Computed values

DFT-LDA gives the (10-10) surface of Mg3PdAl3Ge2 [P-62m] (17.5 Å film) (remark: doubtful: it includes the strain energy of another functional's geometry) a surface energy of 1.04 J/m².
r2SCAN meta-GGA predicts that Sc2Sn5Ge [Amm2] has a density of 6.429 g/cm³, a mean distance to the nearest neighbour of 2.898 Å, a lattice constant a of 5.772 Å, a lattice constant b of 5.996 Å, a lattice constant c of 11.29 Å and a mean distance from Ge to its 12 nearest neighbours of 3.393 Å.
r2SCAN meta-GGA predicts that MnFe2PtPd2 [P-1] has a magnetic moment of 1.87 μB per atom.
DFT (PBEsol) gives the (100) surface of Hf2AgZn2 [P4/mbm] (10.0 Å film) a work function of 3.77 eV.
DFT (PBEsol) gives RbInBr2 [C2/c] a mean electronic relative permittivity of 4.070 and a long-wavelength refractive index (mean over directions) of 2.018.
HSE06 hybrid DFT gives a (11-20) film of ScInS2 (about 7 Å thick (on the ordered crystal's own axes), with Te for the outermost S) an electron affinity of 3.57 eV.
mBEEF predicts that Si1 W1 (001) [P4/nmm, no. 129] (11.2-Å-thick slab) has a density of states within about 0.2 eV of the Fermi level of 0.789 states/eV per atom.
HISS gives ilmenite ZnSnO3 (10-11) (4.4-Å-thick slab) a calculated smallest direct gap of 4.127 eV. Measurements on bulk ZnSnO3 (R-3) find a band gap of 3.7 eV (powder, optical absorption).
PBEsol+DMFT predicts that MoVSe4 [Pm] has a largest lasting moment of a d shell in the paramagnet of 0.365 μB, a largest instantaneous moment of a d shell of 1.845 μB and a mass enhancement of the quasiparticles of 1.282.
DFT-LDA gives a Cu-on-Ga substitution (Cu_Ga) in MAX-phase V2GaC (1-in-8 replacement) (remark: doubtful: it includes the strain energy of another functional's geometry) a substitution energy of 1.12 eV.
r2SCAN meta-GGA gives Al2 O1 Y6 [Fm-3m, no. 225] a lattice constant a of 9.565 Å.
HSE06 hybrid DFT predicts that Au1 Ni3 Sn3 (010) [Cm, no. 8] (10.0-Å-thick slab) (remark: doubtful: it includes the strain energy of another functional's geometry) has a surface energy of 1.24 J/m².